Computed values

* NbMo$_{2}$Pt [P4$_{2}$/mmc, No. 131]: PET-MAD-S 1.6 (machine-learned potential) (remark: without LO-TO splitting) highest Γ-point phonon frequency 303 cm^-1
* barium monogermanide (BaGe) [Cmcm, No. 63]: PET-OMAD-S (machine-learned potential) (remark: without LO-TO splitting) highest Γ-point phonon frequency 185 cm^-1
* CuAu-I Ga$_{0.5}$Al$_{0.5}$As: PET-OMAD-S (machine-learned potential) (remark: without LO-TO splitting) highest Γ-point phonon frequency 358 cm^-1
* CuRh [P-3m1], on the lattice of RuRh: r²SCAN (remark: without LO-TO splitting) highest Γ-point phonon frequency 220 cm^-1
* 3R-copper indium oxide, at 9 GPa: PBEsol (remark: without LO-TO splitting) highest Γ-point phonon frequency 708 cm^-1; vs expt.: CuInO2 (3-layer polytype, R-3m) at ambient pressure: highest zone-centre phonon 678 cm⁻¹ (powder, Raman)
* ReC$_{2}$ [P6$_{3}$/mmc, No. 194]: PET-OMAD-S (machine-learned potential) (remark: without LO-TO splitting) highest Γ-point phonon frequency 690 cm^-1
* wurtzite beryllium monoxide [P6$_{3}$mc, No. 186]: PET-OMAD-S (machine-learned potential) (remark: without LO-TO splitting) highest Γ-point phonon frequency 862 cm^-1; vs expt.: highest zone-centre phonon 1097 cm⁻¹ (bromellite, Raman)
* TaWCo$_{6}$ [P$\bar{6}$m2, No. 187]: EAM (force field) (remark: without LO-TO splitting) highest Γ-point phonon frequency 299 cm^-1
* B2 RuAl [Pm-3m], +4.5% shear strain between [110] and [001]: PET-OMat-S (machine-learned potential) (remark: without LO-TO splitting) highest Γ-point phonon frequency 338 cm^-1
* WMoRhAl5 [P4/mmm]: PBEsol (remark: without LO-TO splitting) highest Γ-point phonon frequency 368 cm^-1
* Ta3Sb [Pm-3n]: PET-MAD-S 1.6 (machine-learned potential) (remark: without LO-TO splitting) highest Γ-point phonon frequency 204 cm^-1
* Hf$_{2}$VN$_{3}$ [P$\bar{3}$m1, No. 164]: PET-OMAD-S (machine-learned potential) (remark: without LO-TO splitting) highest Γ-point phonon frequency 577 cm^-1